{"compound": "HoPt2", "space_group": "No. 227", "experimental value": "volume 18.23 Å³/atom (diffraction)", "method": "r²SCAN0", "volume [Å³ per atom]": 18.1}